1. Ti2NbPt (Fm-3m): WC+SOC density of states within about 0.2 eV of the Fermi level 0.993 states/eV per atom, mean Fermi velocity 2.725 10⁵ m/s
2. rhombohedral BaCu3 (R-3m): HSEsol volume 21.3 Å³ per atom
3. monoclinic InAl3P2Sb2 (Cm): r2SCAN volume 25.9 Å³ per atom
4. ZrTiS6 (Pm): r2SCAN+D3(BJ) highest zone-centre vibration of the computed cell 576.1 cm⁻¹, energy of mixing from ZrS3 and TiS3 in the P21/m structure 17.17 meV/atom
5. Zn2Hg4Se5Te (P3m1): LDA (remark: doubtful: it includes the strain energy of another functional's geometry) formation energy -0.26 eV per atom
6. orthorhombic V2Pt3Pd (Pmm2): PBEsol volume 14.1 Å³ per atom
7. monoclinic Sr2CaPd3Si6 (C2/m): LDA calculated band gap 0.00 eV
8. trigonal Ga4N3As (P3m1), (10-10) in-plane biaxial strain of -1.5%: PBEsol volume 13.5 Å³ per atom
9. Ruddlesden-Popper dibarium stannate (I4/mmm): CHGNet 0.3.0 (machine-learned potential) lowest optical phonon at the zone centre (negative if imaginary) 80.61 cm⁻¹
10. thortveitite (scandium pyrosilicate) (C2/m), biaxially strained by +2.4% in the (001) plane, cell otherwise fixed: r2SCAN static dielectric constant 11.1
11. tetragonal Ti3B2 (P4/mbm): LDA density of states within about 0.2 eV of the Fermi level 1.074 states/eV per atom
12. tetragonal InGa2P2As (I-4m2), (001) in-plane biaxial strain of +1.2%: PBEsol energy relative to the unstrained cell 1.968 meV/atom, mean in-plane stress, positive in tension 1.289 GPa
13. orthorhombic RuPtO4 (Cmmm): HSEsol (remark: doubtful: the cells may be in different spin or electronic states, so their differences needn't come from the stated change) density of states within about 0.4 eV of the Fermi level 0.262 states/eV per atom
14. monoclinic Cu2SnSTeSe (P21): MACE-MPA-0 (machine-learned potential) shear modulus (Hill average) 16.33 GPa, Young's modulus (Hill average) 43.97 GPa, highest zone-centre vibration of the computed cell 264.2 cm⁻¹, energy of mixing from Cu2SnSSe2 and Cu2SnSTe2 in the Cmc21 structure 3.027 meV/atom, Poisson's ratio (Hill average) 0.347, longitudinal speed of sound in a polycrystal 3.562 km/s
15. orthorhombic LiTiNO (Pmmn): PBEsol bulk modulus 153 GPa
16. tetragonal BaAgGa3 (I-4m2), same cell size and shape as BaMgGa3: HSE06 lowest optical phonon at the zone centre (negative if imaginary) 57.11 cm⁻¹
17. FeV2S6 (C2/m): PBEsol+DMFT largest lasting moment of a d shell in the paramagnet 0.354 μB, largest instantaneous moment of a d shell 1.776 μB, mass enhancement of the quasiparticles 1.256
18. hexagonal SiSn (P-6m2): PBEsol lowest optical phonon at the zone centre (negative if imaginary) 43.26 cm⁻¹, mean lattice thermal conductivity at 300 K 49.59 W/(m K), lattice thermal conductivity across the c axis at 300 K 55.10 W/(m K), lattice thermal conductivity along the c axis at 300 K 38.56 W/(m K), mean lattice thermal conductivity at 300 K with a single isotope of each element 56.90 W/(m K)
19. rhombohedral ZrSi3Ge4 (R3m): r2SCAN volume 23.1 Å³ per atom
20. tetragonal Rh2IrAl3 (P4/mmm): rMS-RPBEl density of states within about 0.2 eV of the Fermi level 0.247 states/eV per atom
21. monoclinic MgCd3Te3Se (Pm): PBEsol formation energy -0.53 eV per atom
22. NbCoPdSi2 (I-4m2): HSE06 (remark: doubtful) formation energy -0.53 eV per atom
23. orthorhombic LiZrNO (Pmmn): SevenNet-l3i5+D3(BJ) (machine-learned potential) (remark: doubtful: the cell is unstable against strain in DFT) shear modulus (Hill average) 43.54 GPa, Young's modulus (Hill average) 117.2 GPa, Poisson's ratio (Hill average) 0.346, longitudinal speed of sound in a polycrystal 6.128 km/s, transverse speed of sound in a polycrystal 2.972 km/s, elastic Debye temperature 449.9 K
24. monoclinic zinc metavanadate (C2), (100) in-plane biaxial strain of +1.5%: PBEsol calculated smallest direct gap 2.595 eV; vs experiment: unstrained ZnV2O6 (C2/m): smallest direct gap = 2.6 eV (powder, diffuse reflectance)
25. tetragonal FeRh3AlGa (I4/mmm): HSE06 volume 13.4 Å³ per atom
26. rhombohedral GaAlSe3 (R3c): r2SCAN formation energy -0.70 eV per atom
27. Zn2SSe (P-4m2), at 3 GPa: r2SCAN (remark: without LO-TO splitting) highest zone-center phonon 333 cm⁻¹
28. BaSrZn2Sn2 (P-3m1): PET-OMat-S (machine-learned potential) (remark: without LO-TO splitting) highest zone-center phonon 169 cm⁻¹
29. Ga2AlN3 (P3m1): r2SCAN lowest optical phonon at the zone centre (negative if imaginary) 128.8 cm⁻¹, mean lattice thermal conductivity at 300 K 141.2 W/(m K), lattice thermal conductivity across the c axis at 300 K 159.4 W/(m K), lattice thermal conductivity along the c axis at 300 K 104.8 W/(m K), mean lattice thermal conductivity at 300 K with a single isotope of each element 157.8 W/(m K)
30. tetragonal Ta3NbW4 (P4/mmm): LDA density of states within about 0.2 eV of the Fermi level 0.654 states/eV per atom
31. rhombohedral Ga2Al3P3Sb2 (R3m): HSE06 volume 23.7 Å³ per atom
32. TiZrSnC (P63mc), on the lattice of ScZrSnC: PBEsol phonon-limited resistivity at 300 K 22.7 μΩ cm